DFT results

Calculations on AlB2 (space group P6/mmm, no. 191) with mBEEF yield a cell volume per atom of 8.5 Å3/atom. Calculations on ZnGeN2 (space group R-3m, no. 166) with HSE yield a calculated band gap of 2.06 eV. In experiments on ZnGeN2 (Pna21), the band gap is 3.2 eV. With HSE, we obtain for SrNiAuCd (space group R3m, no. 160) a bulk elastic modulus of 48 GPa. Calculations on MgNiCuZn (space group F-43m, no. 216) (P = 7.5 GPa) with r²SCAN (remark: without LO-TO splitting) yield an ω_max(Γ) of 342 cm^-1. With HSE, we obtain for Al8N5P3 (space group P3m1, no. 156) (lattice fixed to that of Ga8N5P3) a calculated band gap of 0.00 eV. With r²SCAN, we obtain for RuCu (space group I41/amd, no. 141) a basal-plane ρ_e-ph at 300 K of 22.91 μΩ cm, a phonon contribution to the c-axis resistivity at 300 K of 36.29 μΩ cm, an electron-phonon coupling parameter of 0.645 and an electron mean free path at 300 K of 2.832 nm. Calculations on RbLiCdF6 (space group P312) with HSE03 yield a frequency of the lowest Γ-point optical mode (negative values denote imaginary frequencies) of -234.9 cm^-1. With PET-OMat-S+D3(BJ) (machine-learned potential), we obtain for AgAlTe2 (space group R-3m, no. 166) a stiffness matrix element C11 of 66.60 GPa, a stiffness matrix element C12 of 22.18 GPa, a stiffness matrix element C13 of 25.81 GPa, a stiffness matrix element C33 of 177.3 GPa and a stiffness matrix element C44 of -0.72 GPa. With DFT-LDA, we obtain for Mo3WN2 (space group Pmm2, no. 25) (+2% uniaxial strain parallel to [001]) a mean density of states in a window of roughly ±0.2 eV centred on E_F of 0.389 states/eV per atom. With GGA-PBEsol, we obtain for CrCuSe4 (space group P2/m, no. 10) a magnetic moment per atom of 0.00 μ_B/atom. With sX-LDA, we obtain for rock-salt NbC (strained +5.4% in shear between [110] and [001]) a calculated band gap of 0.00 eV. Experiment gives unstrained NbC (Fm-3m) a band gap of 0 eV (a metal, no gap). With SevenNet-l3i5 (machine-learned potential), we obtain for Ti3WCN3 (space group P4/mmm, no. 123) a Voigt–Reuss–Hill shear modulus of 114.0 GPa, a Young's modulus E in the Hill approximation of 302.9 GPa, a stiffness matrix element C11 of 529.9 GPa, a stiffness matrix element C12 of 165.8 GPa, a stiffness matrix element C13 of 163.7 GPa and a stiffness matrix element C33 of 599.7 GPa. Calculations on Hf2WGa3 (space group R-3m) with PET-OMAD-S (machine-learned potential) yield a bulk elastic modulus of 145 GPa. With r²SCAN, we obtain for Ta3NbN4 (space group Pmm2, no. 25) a mean density of states in a window of roughly ±0.2 eV centred on E_F of 0.032 states/eV per atom. With r²SCAN, we obtain for MnS2 (space group R-3m, no. 166) (+1.2% equibiaxial strain in (0001)) a largest on-site spin moment of 3.157 Bohr magnetons. Experimentally, unstrained MnS2 (pyrite, Pa-3) has an ordered moment of 5 μB (for Mn). With GGA-PBEsol, we obtain for Hf4InGa (space group C2/m, no. 12) (lattice fixed to that of Ti4InGa) a frequency of the lowest Γ-point optical mode (negative values denote imaginary frequencies) of 78.43 cm^-1.